DFT results

With r2SCAN+rVV10, we obtain for TlI3 [Cmcm, #63] a volume of 42.5 Å³ per atom. Calculations on Ti3N2 [Fddd, #70] with DFT (r2SCAN) yield a bulk modulus of 215 GPa. Calculations on the CsRbPdGe2(001) surface [Pmma, #51] with r2SCAN+rVV10 yield an ionization potential of 1.66 eV. With hybrid DFT (HSE06), we obtain for Mg4TcN5 [I-4, #82] an energy of formation of -0.53 eV per atom. In the lab, Sr2MgWO6 (I4/m) shows an optical gap of 3.6 eV (at room temperature, from the onset of optical absorption). Calculations on double perovskite Sr2MgWO6 [I4/m, #87] with hybrid DFT (HSE06) yield a calculated least direct gap of 4.50 eV. Calculations on Mn3Pt4Al [P4/mmm] with DFT (r2SCAN) yield a bulk modulus of 184 GPa. With r2SCAN+rVV10, we obtain for Na2HgIn [F-43m, #216] a bulk modulus of 30 GPa. Measurements on MoO3 (orthorhombic alpha-MoO3, Pnma) find a smallest direct gap of 3.2 eV (nanostructure, diffuse reflectance spectroscopy). Calculations on MoO3 [P2_13, #198] with hybrid DFT (HSE06) yield a calculated least direct gap of 3.71 eV. With DFT (r2SCAN), we obtain for Cu3Mg2AsO6 [C2/m] an energy of formation of -1.65 eV per atom. With hybrid DFT (HSE06), we obtain for Ca3UO4(CO3)2 [C2/c] a calculated least direct gap of 3.92 eV, a density of 4.57 g/cm³ and an energy above competing phases of 26 meV/atom. With r2SCAN+rVV10, we obtain for an interstitial Cu atom in CdSc2Te4 [Fd-3m, #227] (remark: may include the filling of a band) a binding energy of one added Cu atom of -0.63 eV. With DFT (r2SCAN), we obtain for the (11-22) surface of Hf5Si3 [P63/mcm] a surface energy of 2.03 J/m².